First-principles data

When Hg3Zn5S6Te2 [P3m1] (-0.5% uniaxial deformation along [0001]) is calculated with HSE06, the volume is 24.3 Å³ per atom. When Sc2PSbO8 [Cmmm] is calculated with GGA-PBEsol, the volume is 10.7 Å³ per atom. When FePdSb [P4/nmm] (spins parallel) is calculated with r²SCAN, the volume is 17.1 Å³ per atom. When Mo7Co6 [R-3m] (+4.5% uniaxial deformation along [1-100]) is calculated with r²SCAN, the volume is 13.1 Å³ per atom. We ran HSEsol on WRh3 [I4/mmm] and found that its volume is 13.6 Å³ per atom. As measured, WRh3 (P63/mmc) has a volume of 14.00 Å³/atom (diffraction). We ran GGA-PBEsol on V2Ir3Zn [P4/mmm] (at 3 GPa) and found that its volume is 13.4 Å³ per atom. When MnFe2Al3 [Cmmm] (at a pressure of 2 GPa) is calculated with WC, the volume is 11.8 Å³ per atom. We ran MACE-MPA-0 (machine-learned potential) on dimanganese boride [Fddd] (+3% (100) biaxial strain) and found that its volume is 9.3 Å³ per atom. In experiments on unstrained Mn2B (I4/mcm), the volume is 9.29 Å³/atom (diffraction). We ran r²SCAN on In3BAs4 [Imm2] and found that its volume is 25.6 Å³ per atom. When Co5Al4Ge [P4/mmm] is calculated with GGA-PBEsol, the volume is 11.4 Å³ per atom. We ran GGA-PBEsol on PtMn [P4/mmm] (+2.25% uniaxial deformation along [100]) and found that its volume is 14.1 Å³ per atom. Experiment gives unstrained PtMn (P4/mmm) a volume of 14.66 Å³/atom (diffraction). When La4Bi3Te [P2/c] (+1% biaxial strain in the (100) plane) is calculated with r2SCAN+rVV10, the volume is 36.0 Å³ per atom. When SiCl3 [R-3] is calculated with PET-MAD-S 1.6+D3(BJ) (machine-learned potential), the volume is 28.6 Å³ per atom. When MgGe2 [P6/mmm] is calculated with GGA-PBEsol, the volume is 18.8 Å³ per atom. When ScBiO3 [C2/m] is calculated with HSE06, the volume is 14.3 Å³ per atom. When ScBiO3 (C2) is measured, the volume is 13.73 Å³/atom (diffraction). When NaAlCr2O8 [C2/m] is calculated with r²SCAN, the volume is 12.7 Å³ per atom.